Calculations on SrMg$_{2}$H$_{6}$ (P4/mmm) (external pressure of 16 GPa) with optB86b-vdW yield a mean atomic volume of 10 A^3/atom.
Calculations on InGa$_{2}$As$_{3}$ (C222) (with the lattice vectors of InGa$_{2}$P$_{3}$) with MN12-SX yield a theoretical energy band gap of 1.4 eV.
Calculations on Sr$_{2}$LaBiO$_{6}$ (R$\bar{3}$) with HSE06 yield a mass density of 6.418 g/cm3, a mean distance to the closest neighbouring atom of 2.206 Å, an a-axis length of 6.145 Å, a c lattice constant of 14.70 Å and an average nearest-neighbor distance at the 6-coordinate Sr site of 2.630 Å.
Calculations on CuPd$_{3}$Ni$_{4}$ (R$\bar{3}$m) with PBEsol yield a net magnetization of 0.4 μ_B/atom.
Calculations on YSc4GaN6 (Pmmm) with r2SCAN (remark: doubtful) yield an average electron effective mass of 0.31 m₀.
Calculations on CrMo$_{3}$Ru$_{2}$ (R$\bar{3}$m) (under biaxial strain of -1.2% in the (11$\bar{2}$0) plane) with HISS yield a mean atomic volume of 14 A^3/atom.
Calculations on LuAlTa$_{2}$O$_{8}$ (Imm2) with HSE06 yield a theoretical direct gap E$_{g}$,dir of 4.434 eV.
Calculations on MnGaP$_{2}$O$_{8}$ (C2) (with the lattice vectors of AlGaP$_{2}$O$_{8}$) with BEEF-vdW yield a net magnetization of 0.3 μ_B/atom.
Calculations on Na$_{2}$PbHgCl$_{6}$ (R3) with PET-MAD-S 1.6 (machine-learned potential) yield a second-order elastic constant C$_{44}$ of 9.02 GPa, a max. Γ phonon freq. (computed cell) of 239.0 1/cm, a Poisson's ratio from the Hill-averaged bulk and shear moduli of 0.372, a longitudinal sound velocity v$_{l}$ (polycrystalline) of 3.015 km/s, a transverse elastic wave velocity in the polycrystal of 1.359 km/s and a Debye temperature from elastic constants of 152.2 K.
Calculations on TiPtZn (Cmcm) with PBEsol yield a longitudinal sound velocity v$_{l}$ (polycrystalline) of 4.668 km/s, a transverse elastic wave velocity in the polycrystal of 2.177 km/s and a Debye temperature from elastic constants of 295.4 K.
With rVV10, we obtain for Sr2AgCd (Amm2) a density of states within about 0.2 eV of the Fermi energy of 0.678 states/eV per atom and a mean Fermi speed of 4.391 10⁵ m/s.
With optB86b-vdW, we obtain for Ta$_{2}$VN$_{3}$ (Amm2) a mean atomic volume of 10 A^3/atom.
Calculations on MgNiO$_{2}$ (Pmmm) (-3% strain applied along the [001] axis) with PBEsol yield a net magnetization of 0.0 μ_B/atom.
With Stillinger-Weber (force field), we obtain for ordered Cd$_{0.2}$Zn$_{0.8}$S$_{0.2}$Te$_{0.8}$ (I$\bar{4}$) a second-order elastic constant C$_{44}$ of 31.17 GPa, a Poisson's ratio from the Hill-averaged bulk and shear moduli of 0.325, a longitudinal sound velocity v$_{l}$ (polycrystalline) of 4.338 km/s, a transverse elastic wave velocity in the polycrystal of 2.209 km/s and a Debye temperature from elastic constants of 244.1 K.
With PBEsol+U, we obtain for calcium metatantalate (C2/m) an average electron effective mass of 1.16 m₀.
With PBEsol, we obtain for Ti$_{2}$IrN (R$\bar{3}$m) (remark: doubtful) a bare c-axis plasma frequency ω$_{p}$,c of 3.251 eV.
With PBEsol+DMFT, we obtain for NiAg5 (Cmmm) (-0.75% biaxial strain in the (001) plane) a largest local d moment surviving at long times in the paramagnet of 0.443 Bohr magnetons, a max. d-shell μ$_{inst}$ of 0.990 Bohr magnetons and a quasiparticle mass enhancement of 2.003.
Calculations on ScRh$_{2}$Ni (P4/mmm) (with the lattice vectors of ScRh$_{2}$Pt) with HSE06 yield a net magnetization of 0.4 μ_B/atom.
Calculations on strontium zinc oxide (R$\bar{3}$m) with HSE06 yield a theoretical energy band gap of 3.9 eV. Experiment gives SrZnO2 (Pnma) a band gap of 3.95 eV (nanostructure, optical absorption edge).
Calculations on GaAl$_{5}$ (P$\bar{3}$m1) with PBEsol yield a mean atomic volume of 16 A^3/atom.
Calculations on MgIn$_{2}$Ru$_{3}$Ir$_{3}$Sn$_{3}$ (Imm2) with r²SCAN+SOC yield a mean atomic volume of 16 A^3/atom.
With MS2, we obtain for Li$_{2}$CdI$_{4}$ (C2/m) (remark: doubtful: it includes the strain energy of another functional's geometry) a ΔE$_{f}$ of -1.1 eV per atom.
With HSE06, we obtain for CaMgAgLa (F$\bar{4}$3m) a mean atomic volume of 29 A^3/atom.
Calculations on GaAl$_{3}$BAs$_{5}$ (R3m) with r2SCAN yield an orientationally averaged effective hole mass (harmonic average) of 0.186 m₀.